First-principles data

Task: estimate the r²SCAN result for an Au_Ir center (next to 3 In and 6 Y) in In4Ir2Y3 (space group P-6) (16.7% Au doping) (remark: doubtful: the k-mesh, or the interpolation on it, may be too coarse).
Answer: lattice parameter a 7.725 Å and cell parameter along the c axis 3.965 Å

Q: What does r2SCAN+D3(BJ) give for a P_S center (next to 1 Mo and 2 W) in MoW2SnS8 (space group Pmm2) (site fraction 1/16)?
A: The lattice parameter a is 3.269 Å, the lattice parameter b is 12.03 Å, the cell parameter along the c axis is 5.838 Å, the avg. dopant–NN distance (3 neighbors) is 2.437 Å and the relative change in mean atomic volume is -0.641 %.

Q: What does r²SCAN give for ScTiMn4 (space group F-43m) (remark: doubtful)?
A: The lattice parameter a is 6.877 Å.

Q: What does HSE06+D3 give for TiS2I2 (space group P-1)?
A: The lattice parameter a is 6.883 Å, the lattice parameter b is 6.896 Å, the cell parameter along the c axis is 7.799 Å, the density is 4.209 g/cc, the average nearest-neighbor distance is 2.420 Å and the average layer spacing d_avg is 6.898 Å.

Q: What does HSE give for Na2LiPSe4 (space group I-4)?
A: The lattice parameter a is 7.146 Å, the cell parameter along the c axis is 7.835 Å, the density is 3.319 g/cc, the average nearest-neighbor distance is 2.466 Å and the minimum interatomic distance is 2.209 Å.

Q: What does GGA-PBEsol give for Al3NiCoRh (space group P4mm)?
A: The lattice parameter a is 2.909 Å, the cell parameter along the c axis is 8.569 Å, the density is 6.904 g/cc, the average nearest-neighbor distance is 2.486 Å and the minimum interatomic distance is 2.466 Å.

In experiments on V3Se4 (C2/m), a = 13.247, b = 3.463, c = 6.204 Å (single crystal, single-crystal structure refinement, on the paper's own axes).
Task: estimate the GGA-PBEsol result for V3Se4 (space group C2/m) (remark: not the ground state).
Answer: lattice parameter a 13.06 Å, lattice parameter b 3.334 Å, cell parameter along the c axis 6.085 Å, density 6.518 g/cc, average nearest-neighbor distance 2.456 Å and ∠(a, c) of the conventional cell 115.6 deg

Q: What does r²SCAN give for a Ge_Al center (site 1 of 3) in Al5In (space group P4/mmm) (site fraction 1/20) (remark: doubtful: the k-mesh, or the interpolation on it, may be too coarse)?
A: The lattice parameter a is 2.925 Å, the cell parameter along the c axis is 12.42 Å and the avg. dopant–NN distance (12 neighbors) is 2.850 Å.

Task: estimate the r²SCAN result for a Bi_Cu center (site 2 of 2) in Cu3BaO4 (space group Cmmm) (site fraction 1/12).
Answer: lattice parameter a 5.539 Å, lattice parameter b 11.11 Å, cell parameter along the c axis 3.957 Å, avg. dopant–NN distance (4 neighbors) 2.195 Å and relative change in mean atomic volume 1.801 %

Q: What does r2SCAN+D3(BJ) give for Bi2BaF12 (space group P-1)?
A: The lattice parameter a is 4.994 Å, the lattice parameter b is 5.006 Å, the cell parameter along the c axis is 9.065 Å, the density is 5.923 g/cc, the average nearest-neighbor distance is 2.054 Å and the average layer spacing d_avg is 8.852 Å.

Q: What does r²SCAN give for Se substituting for Cl (site 1 of 6) in KTcCl3 (space group Cc) (1 in 24)?
A: The lattice parameter a is 8.430 Å, the lattice parameter b is 14.09 Å, the cell parameter along the c axis is 8.751 Å, the avg. dopant–NN distance (2 neighbors) is 2.440 Å and the relative change in mean atomic volume is 0.433 %.

Q: What does HSE give for ordered Ga0.6Al0.4P0.8Sb0.2 (space group Imm2)?
A: The lattice parameter a is 3.963 Å, the lattice parameter b is 3.966 Å, the cell parameter along the c axis is 28.00 Å, the density is 3.840 g/cc, the average nearest-neighbor distance is 2.407 Å and the minimum interatomic distance is 2.386 Å.

Q: What does r²SCAN give for I substituting for Cl in Cs2AgAuCl2Br4 (space group I4/mmm) (1 in 8)?
A: The lattice parameter a is 7.686 Å, the cell parameter along the c axis is 11.42 Å, the avg. dopant–NN distance is 2.654 Å and the relative change in mean atomic volume is 1.804 %.

Q: What does r2SCAN+D3(BJ) give for ordered InSe0.75S0.25 (space group Imm2)?
A: The lattice parameter a is 3.984 Å, the lattice parameter b is 33.52 Å and the cell parameter along the c axis is 6.897 Å.

Task: estimate the HSE result for a Mo_Al center in B1 AlN (site fraction 1/27).
Answer: lattice parameter a 4.051 Å, avg. dopant–NN distance (6 neighbors) 2.114 Å and relative change in mean atomic volume 1.546 %

As measured, Au3F8 (P21/c) has a = 5.272 Å (single crystal, single-crystal diffraction, on the paper's own axes).
Task: estimate the r2SCAN+D3(BJ) result for Au3F8 (space group P21/c) (remark: doubtful: two programs disagree under rVV10).
Answer: lattice parameter a 5.166 Å and cell parameter along the c axis 7.694 Å